Q: What does r2SCAN meta-GGA give for BaMnO2 (Cmcm, no. 63)?
A: The magnetic moment is 0.9 Bohr magnetons per atom.

Task: estimate the PET-MAD-S 1.6 (machine-learned potential) result for Li2Zn3Al (R-3m, no. 166).
Answer: polycrystalline shear modulus in the Voigt-Reuss-Hill approximation 36.60 GPa, VRH Young's modulus 90.49 GPa, c11 108.4 GPa, c12 33.27 GPa, c13 26.19 GPa and c33 127.2 GPa

Q: What does HSEsol give for ordered Ag2S0.5Se0.5 (P4mm, no. 99)?
A: The calculated E_g is 1.7 eV.

Task: estimate the optPBE-vdW result for As3P (P-3m1, no. 164).
Answer: electronic DOS in a window of about ±0.4 eV centered on the Fermi energy 0.116 states/eV per atom, ω_max(Γ) of the simulation cell 361.7 cm^-1 and enthalpy of mixing ΔH_mix with respect to pure P-3m1 phosphorus and P-3m1 arsenic 18.89 meV/atom

Task: estimate the PET-OMat-S (machine-learned potential) result for ordered Sn0.5Ge0.5O2 (I41md, no. 109).
Answer: average volume per atom 11 Å³/atom

Q: What does HSE06 hybrid DFT give for VW (Fd-3m, no. 227) ((111) plane strained biaxially by +1.5%, remaining dimensions unchanged)?
A: The calculated E_g is 0.0 eV.

Task: estimate the rev-vdW-DF2 result for BaPdInAl (R3m, no. 160).
Answer: electronic DOS in a window of about ±0.2 eV centered on the Fermi energy 0.876 states/eV per atom and average v_F 3.794 10⁵ m/s

Q: What does DFT (PBEsol) give for Y5ScWO12 (P1, no. 1)?
A: The average volume per atom is 13 Å³/atom.

Task: estimate the AM05 result for MoNbAl6 (C2/m, no. 12).
Answer: electronic DOS in a window of about ±0.2 eV centered on the Fermi energy 0.342 states/eV per atom, spin polarization P close to the Fermi level 19.17 % and highest spin magnetic moment among all atomic sites 0.315 Bohr magnetons

Task: estimate the HSE06 hybrid DFT result for PtPdAgZn (Pmmm, no. 47).
Answer: transverse acoustic velocity v_T in polycrystalline form 1.728 km s⁻¹ and Debye temperature (elastic) 234.0 K

Task: estimate the r2SCAN+SOC result for T′-La2CuO4 (I4/mmm, no. 139).
Answer: average volume per atom 14 Å³/atom
As measured, La2CuO4 (Cmce) has a volume of 13.63 Å³/atom (diffraction).

Task: estimate the DFT-LDA result for Sc2GeSe (R-3m, no. 166) (+1.12% shear deformation between [0001] and [1-100]).
Answer: lowest zone-center optical phonon frequency (negative if imaginary) 160.2 cm^-1

Task: estimate the r2SCAN meta-GGA result for Sc2PbSnO6 (R-3) (remark: doubtful).
Answer: orientation-averaged phonon thermal conductivity at 300 K 2.984 W/m·K, c-axis lattice thermal conductivity at 300 K 2.236 W/m·K and orientation-averaged phonon thermal conductivity at 300 K for isotopically pure material 2.989 W/m·K

Task: estimate the r2SCAN+D3(BJ) result for ordered ZnSe0.5Te0.5 (P-4m2, no. 115) (uniaxial strain ∥ [001]: +1%).
Answer: ΔE vs. the undeformed cell 0.384 meV/atom and σ_uniaxial (tensile > 0) 0.466 GPa

Q: What does DFT (PBEsol) give for Sr2GeO4 (I4/mmm, no. 139) (remark: without LO-TO splitting)?
A: The ω_max(Γ) is 605 cm^-1.

Task: estimate the HSE06 hybrid DFT result for In4PBiSb2 (Amm2, no. 38).
Answer: ΔE_f -0.2 eV per atom

Task: estimate the r2SCAN meta-GGA result for Ga3AlN2SbP (Cm, no. 8).
Answer: electronic DOS in a window of about ±0.4 eV centered on the Fermi energy 0.197 states/eV per atom and ω_max(Γ) of the simulation cell 625.6 cm^-1

Q: What does PBEsol+D3(BJ)-ATM give for NaAlAsH (P63mc, no. 186) (at 3 gigapascals)?
A: The lowest zone-center optical phonon frequency (negative if imaginary) is 76.90 cm^-1, the relative permittivity ε_r (electronic contribution, averaged over directions) is 6.944, the polarization-averaged long-wavelength refractive index is 2.635 and the optical birefringence (extraordinary minus ordinary) is -0.441.

Task: estimate the optB88-vdW result for Zr5Co (P4/mmm) (+4.5% shear strain between [100] and [001]).
Answer: electronic DOS in a window of about ±0.2 eV centered on the Fermi energy 1.140 states/eV per atom

Task: estimate the PET-OMAD-S (machine-learned potential) result for ordered Sc0.5In0.25Al0.25N (R-3m, no. 166).
Answer: B_0 204 GPa

Q: What does PET-OMat-S (machine-learned potential) give for Sn2Si3C3 (Pm)?
A: The average volume per atom is 15 Å³/atom.

Q: What does HSE06 hybrid DFT give for ordered Ge0.5Sn0.5PbC (P3m1, no. 156)?
A: The calculated E_g is 0.0 eV.

Q: What does r2SCAN+rVV10 give for CoC2N2S2 (C2/m, no. 12) (at 0.5 gigapascals)?
A: The lowest zone-center optical phonon frequency (negative if imaginary) is 144.5 cm^-1.

Q: What does r2SCAN meta-GGA give for Ti3Ru4Ta (Pmmm, no. 47)?
A: The ΔE_f is -0.7 eV per atom.